tetragonal WPd2Ag (P4/mmm)
functional: DFT-PBEsol
single-crystal elastic constant C13: 154.9 GPa
single-crystal elastic constant C33: 257.8 GPa
single-crystal elastic constant C44: 96.03 GPa
ν_VRH: 0.319
longitudinal wave speed cL in a polycrystal: 4.717 km/s
transverse acoustic velocity vT in polycrystalline form: 2.432 km/s

trigonal ordered Hf0.5Ti1.5Zn (P-3m1)
functional: DFT-PBEsol
single-crystal elastic constant C13: 68.24 GPa
single-crystal elastic constant C33: 191.9 GPa
single-crystal elastic constant C44: 54.03 GPa
maximum site-projected spin moment: 0.405 Bohr magnetons
ν_VRH: 0.321
longitudinal wave speed cL in a polycrystal: 4.857 km/s

Ru2PtPd (P4/mmm)
functional: DFT-HSE06
single-crystal elastic constant C13: 229.6 GPa
single-crystal elastic constant C33: 408.2 GPa
single-crystal elastic constant C44: 187.2 GPa
ν_VRH: 0.300
longitudinal wave speed cL in a polycrystal: 5.626 km/s
transverse acoustic velocity vT in polycrystalline form: 3.009 km/s

K4Na2PAs (P-6m2)
functional: HISS
single-crystal elastic constant C13: 8.95 GPa
single-crystal elastic constant C33: 30.16 GPa
single-crystal elastic constant C44: 10.69 GPa
ν_VRH: 0.233
longitudinal wave speed cL in a polycrystal: 4.109 km/s
transverse acoustic velocity vT in polycrystalline form: 2.425 km/s

tetragonal Tl2Se5 (I4/m)
functional: DFT-r2SCAN
single-crystal elastic constant C13: 10.45 GPa
single-crystal elastic constant C33: 66.16 GPa
single-crystal elastic constant C44: 8.73 GPa
ν_VRH: 0.218
longitudinal wave speed cL in a polycrystal: 2.427 km/s
transverse acoustic velocity vT in polycrystalline form: 1.457 km/s

tetragonal LuAg2GaS4 (I-4)
functional: DFT-PBEsol
single-crystal elastic constant C13: 61.63 GPa
single-crystal elastic constant C33: 86.85 GPa
single-crystal elastic constant C44: 14.37 GPa
ν_VRH: 0.411
longitudinal wave speed cL in a polycrystal: 3.935 km/s
transverse acoustic velocity vT in polycrystalline form: 1.531 km/s

trigonal RbCu3SSe (P3m1)
functional: DFT-PBEsol
single-crystal elastic constant C13: 13.24 GPa
single-crystal elastic constant C33: 18.27 GPa
single-crystal elastic constant C44: 15.37 GPa
ν_VRH: 0.259
longitudinal wave speed cL in a polycrystal: 2.793 km/s
transverse acoustic velocity vT in polycrystalline form: 1.592 km/s

LaPdAs2 (R-3m)
functional: DFT-r2SCAN
remark: doubtful: it relaxed to a cell whose proportions differ from the given one's by over 8%
single-crystal elastic constant C13: 74.16 GPa
single-crystal elastic constant C33: 99.29 GPa
single-crystal elastic constant C44: 1.47 GPa
directionally averaged bare plasma frequency: 4.787 eV
intraband plasma energy for polarisation parallel to the basal plane: 5.105 eV
bare c-axis plasma frequency ωp,c: 4.079 eV

rhombohedral Sc2SnSb (R-3m)
functional: DFT (LDA)
single-crystal elastic constant C13: 63.64 GPa
single-crystal elastic constant C33: 106.5 GPa
single-crystal elastic constant C44: 56.84 GPa
ν_VRH: 0.342
longitudinal wave speed cL in a polycrystal: 4.293 km/s
transverse acoustic velocity vT in polycrystalline form: 2.105 km/s

alpha-Ti (P63/mmc)
functional: DFT-PBEsol
single-crystal elastic constant C13: 82.49 GPa
single-crystal elastic constant C33: 198.4 GPa
single-crystal elastic constant C44: 41.34 GPa
ν_VRH: 0.333
longitudinal wave speed cL in a polycrystal: 6.112 km/s
transverse acoustic velocity vT in polycrystalline form: 3.057 km/s
measured: C13 66 GPa (experimental value quoted from Landolt-Börnstein), C33 181 GPa (hcp alpha, single crystal, ultrasonic), C44 46.5 GPa (α (hcp), single crystal, 298 K), Poisson's ratio 0.34 (hcp), longitudinal speed of sound 6070 m/s (298 K), transverse speed of sound 3.125 km/s (298 K)

tetragonal Sr4PbTe5 (I4/m)
functional: DFT-PBEsol
single-crystal elastic constant C13: 9.96 GPa
single-crystal elastic constant C33: 93.25 GPa
single-crystal elastic constant C44: 13.42 GPa
ν_VRH: 0.259
longitudinal wave speed cL in a polycrystal: 3.438 km/s
transverse acoustic velocity vT in polycrystalline form: 1.961 km/s

AuGaSe2 (P42/m)
functional: DFT-PBEsol
single-crystal elastic constant C13: 6.00 GPa
single-crystal elastic constant C33: 50.64 GPa
single-crystal elastic constant C44: 3.55 GPa
ν_VRH: 0.256
longitudinal wave speed cL in a polycrystal: 1.672 km/s
transverse acoustic velocity vT in polycrystalline form: 0.957 km/s

tetragonal RuCuZn2 (P4/mmm)
functional: DFT-HSE06
single-crystal elastic constant C13: 133.1 GPa
single-crystal elastic constant C33: 216.2 GPa
single-crystal elastic constant C44: 122.0 GPa
ν_VRH: 0.287
longitudinal wave speed cL in a polycrystal: 5.325 km/s
transverse acoustic velocity vT in polycrystalline form: 2.911 km/s

tetragonal Hf2NbBi (P4/mmm)
functional: DFT-PBEsol
single-crystal elastic constant C13: 81.24 GPa
single-crystal elastic constant C33: 201.7 GPa
single-crystal elastic constant C44: 67.26 GPa
ν_VRH: 0.281
longitudinal wave speed cL in a polycrystal: 4.022 km/s
transverse acoustic velocity vT in polycrystalline form: 2.218 km/s

V2AuC (R-3m)
functional: DFT-PBEsol
single-crystal elastic constant C13: 139.8 GPa
single-crystal elastic constant C33: 370.2 GPa
single-crystal elastic constant C44: 97.50 GPa
directionally averaged bare plasma frequency: 4.277 eV
intraband plasma energy for polarisation parallel to the basal plane: 4.625 eV
bare c-axis plasma frequency ωp,c: 3.479 eV

EuLa2Ga3 (P4/mmm)
functional: DFT-r2SCAN
single-crystal elastic constant C13: 39.86 GPa
single-crystal elastic constant C33: 68.81 GPa
single-crystal elastic constant C44: 38.91 GPa
maximum site-projected spin moment: 6.906 Bohr magnetons
ν_VRH: 0.265
longitudinal wave speed cL in a polycrystal: 3.604 km/s